Computed values

We ran HSE06 on BaRh2Ge2 in Fddd and found that its calculated band gap is 0.00 eV.

We ran HSE06 on Rb2HgTe2 in Ibam and found that its calculated band gap is 2.06 eV.

When C4H12CoN2O6S2 in P21/c is calculated with HSE06, the calculated band gap is 4.86 eV.

We ran r2SCAN on VGe in Cmcm and found that its calculated band gap is 0.00 eV.

We ran r2SCAN on Sr4Zn3Ge in Pmm2 and found that its calculated band gap is 0.00 eV.

When HfAs2O7 in P21/c is calculated with HSE06, the calculated band gap is 6.25 eV.

We ran HSE06 on Cs2KIn3F12 in R-3m and found that its calculated band gap is 6.76 eV.

We ran HSE06 on Pd2Pt8Ge in C2/m and found that its calculated band gap is 0.00 eV.

When NbFe2Ni in P4/mmm is calculated with r2SCAN, the calculated band gap is 0.00 eV.

When CsKPuBr6 in P-31c is calculated with r2SCAN+rVV10, the calculated band gap is 1.06 eV.

We ran HSE06 on C4H14N3O12S2Tb in P-1 (remark: 4f levels left out) and found that its calculated band gap is 4.64 eV.

When LiYNi2Ge2 in P-3m1 is calculated with r2SCAN, the calculated band gap is 0.00 eV.

When CaCoN in P4/mmm is calculated with HSE06, the calculated band gap is 0.76 eV.

We ran HSE06 on Y5AuTe4 in I4/m and found that its calculated band gap is 0.00 eV.

We ran HSE06 on Pd8SnTe2 in C2/m and found that its calculated band gap is 0.00 eV.

We ran HSE06 on Ba4Sb2O in I4mm and found that its calculated band gap is 1.17 eV.

We ran HSE06 on Sr2TbCu2GaO7 in Ima2 (remark: 4f levels left out) and found that its calculated band gap is 2.77 eV.

When Rb2TiIBr5 in I4mm is calculated with r2SCAN+rVV10, the calculated band gap is 1.30 eV.

We ran HSE06 on Ba2ScMoO6 in P42/mnm and found that its calculated band gap is 1.05 eV.

When Rb2WCl2F4 in C2/m is calculated with HSE06, the calculated band gap is 2.52 eV.

We ran HSE06 on CsNpRuS3 in P21/m and found that its calculated band gap is 0.00 eV.

We ran HSE06 on K2UTaO6 in Fm-3m and found that its calculated band gap is 3.79 eV.

When RaLaBr5 in C2/c is calculated with HSE06, the calculated band gap is 4.52 eV.

We ran r2SCAN on Na2Mg3(SO4)3(OH)2·4H2O in Cmc21 and found that its calculated band gap is 5.79 eV.

When LaTe3 in Cmcm is calculated with HSE06, the calculated band gap is 0.00 eV. In experiments on LaTe3 (Cmcm), the band gap is 0 eV (a metal, no gap).

When RbHg2Se2I in Cmcm is calculated with r2SCAN+rVV10, the calculated band gap is 2.35 eV.

We ran HSE06 on K4(O2)6Cl in Im-3 and found that its calculated band gap is 1.44 eV.

We ran HSE06 on C3H8NO6PZn in P21/c and found that its calculated band gap is 6.78 eV.

We ran HSE06 on UO2(SeO4) in P21/c and found that its calculated band gap is 4.39 eV.

When AgCuCdSiSe4 in I-4 is calculated with HSE06, the calculated band gap is 1.38 eV.

We ran HSE06 on Pb2InTaO6 in C2/m and found that its calculated band gap is 3.33 eV.

When Zr3O3N2 in Cmcm is calculated with HSE06, the calculated band gap is 4.08 eV.